At the BEEF-vdW level, 1T-HfS2 (No. 164) shows a bulk elastic modulus of 29 GPa. When HfS2 (P-3m1) is measured, the bulk modulus is 31.9 GPa.
According to optPBE-vdW, LiSrAs (No. 194) has a volume per atom of 24.1 Å³ per atom. Experiment gives LiSrAs (Pnma) a volume of 23.13 Å³/atom (295 K, diffraction).
According to PET-OMat-S (machine-learned potential), In4HgSb4Se (No. 160) (+1.6% uniaxial strain along [11-20], other dimensions held) has an E_strained − E_unstrained of 1.814 meV atom⁻¹ and a uniaxial normal stress (compression negative) of 0.981 GPa.
At the DFT (r2SCAN) level, In5P3Sb2 (Imm2) (+1.5% biaxial strain in the (001) plane) shows a volume per atom of 29.6 Å³ per atom.
At the r2SCAN+rVV10 level, AlMo4Ti5 (No. 123) shows a formation energy per atom of -0.15 eV per atom.
At the DFT (PBEsol) level, RhFeBaO6 (No. 149) (at 3 GPa) (remark: doubtful) shows a density of electronic states g(E) within roughly 0.2 eV on either side of the Fermi level of 0.241 states/eV per atom, a near-EF spin polarization of 42.01 % and a maximum spin magnetic moment on a single atom of 1.740 μ_B.
According to rSCAN, ordered Zr0.5Ti0.5O2 (No. 47) (remark: doubtful) has a conduction-band effective mass of 0.95 m0.
At the v2-sregTM level, Ge2S3Te (P3m1) (on the lattice of Sn2S3Te) shows a density of electronic states g(E) within roughly 0.2 eV on either side of the Fermi level of 0.311 states/eV per atom.
At the DFT (PBEsol) level, InTlKF7 (No. 71) (Imm2 order with 100% unlike pairs) shows a conduction-band effective mass of 0.46 m0.
According to TASK, NiCo2Mo (No. 139) has a density of electronic states g(E) within roughly 0.2 eV on either side of the Fermi level of 1.088 states/eV per atom and a mean magnitude of the group velocity on the Fermi surface of 2.422 10⁵ m/s.
At the DFT (r2SCAN) level, Ga5CoU (No. 123) (+3% uniaxial strain along [001], other dimensions held) shows a frequency of the lowest Γ-point optical mode (negative values denote imaginary frequencies) of 101.4 1/cm.
At the revTPSS level, Cu3SbS4 (No. 215) shows a volume per atom of 19.8 Å³ per atom. Experiment gives Cu3SbS4 (I-42m) a volume of 19.49 Å³/atom (diffraction).
At the DFT (r2SCAN) level, La4PSbAs2 (Cmmm) (-1.5% biaxial strain in the (001) plane) shows a length of lattice vector a of 8.725 Å, a lattice parameter b of 12.32 Å, a cell length c of 4.463 Å, a density ρ of 5.942 g/cm^3, an avg. NN distance rNN of 3.050 Å and a d_min(Sb–first shell) of 3.167 Å.
According to AM05, KCO2H (No. 63) (-2% biaxial strain in the (100) plane) has a conduction-band effective mass of 2.39 m0.
At the AFQMC level, LiNCO (No. 160) shows a cohesive energy per atom of 5.231 eV per atom.
According to r2SCAN+rVV10, CTe2 (No. 64) has a relative energy vs. the Pa-3 polymorph of -13.43 meV atom⁻¹.
According to DFT (PBEsol), YMnFeSi2 (F222) (at 3 GPa) has a first-shell Fe bond distance (max.) of 2.284 Å and a relative change in volume ΔV/V0 of -1.879 %.
According to MACE-MPA-0 (machine-learned potential), IrNaCs2O6 (No. 225) has a formation energy per atom of -1.17 eV per atom.
At the MACE-MPA-0 (machine-learned potential) level, Ni6Al5Pb (Cmmm) shows a bulk elastic modulus of 142 GPa.
According to rVV10, C5H10N2O6 (No. 4) (at 8 GPa) (remark: doubtful: the cell isn't fully relaxed) has a frequency of the lowest Γ-point optical mode (negative values denote imaginary frequencies) of 79.18 1/cm.
According to PET-OMat-S (machine-learned potential), SnCd2SeTe2 (No. 71) (remark: without LO-TO splitting) has a highest Γ-point phonon frequency of 118 1/cm.
At the DFT (PBEsol) level, NbMnRuGa (F-43m) (-4.5% biaxial strain in the (001) plane) shows a density ρ of 9.950 g/cm^3, an avg. NN distance rNN of 2.591 Å, a d_min(Nb–first shell) of 2.591 Å, a first-shell Nb bond distance (max.) of 2.591 Å and an out-of-plane strain ε⊥ for the (001) orientation of 6.088 %.
At the DFT (r2SCAN) level, CuSrTeF (No. 129) shows a volume per atom of 20.7 Å³ per atom.
At the DFT (PBEsol) level, BiScSrBaO6 (No. 146) shows a volume per atom of 14.2 Å³ per atom.
At the hybrid DFT (HSE06) level, WPd6Ga (P4/mmm) (+2% biaxial strain in the (100) plane) shows a computed bandgap energy of 0.00 eV.
According to DFT (r2SCAN), Al6Ti5 (No. 65) has a density of electronic states g(E) within roughly 0.4 eV on either side of the Fermi level of 0.660 states/eV per atom.
At the DFT (r2SCAN) level, Ti3Ni4Ge4 (Immm) (+0.5% biaxial strain in the (001) plane) shows a volume per atom of 13.8 Å³ per atom.
At the HSE06+D3 level, C4H12I4N2 (P-1) shows a volume per atom of 14.9 Å³ per atom. When it is measured, the volume is 14.74 Å³/atom (295 K, diffraction).
According to DFT (PBEsol), ordered Al0.5Ga0.5N (No. 156) has a directional harmonic mean hole mass ⟨1/mh*⟩⁻¹ of 0.607 m0.
At the DFT (r2SCAN) level, TaNbCo4 (P-3m1) (P-3m1 order with 62% unlike pairs) shows a formation energy per atom of -0.10 eV per atom.
At the EAM (force field) level, Pt3Co7Fe2 (No. 8) (-3% biaxial strain in the (001) plane, other dimensions held) shows an E_strained − E_unstrained of 30.70 meV atom⁻¹ and a mean in-plane stress (negative in compression) of -14.93 GPa.
According to r2SCAN+rVV10, Mo3SnS2Te6 (No. 156) has a density of electronic states g(E) within roughly 0.4 eV on either side of the Fermi level of 0.240 states/eV per atom.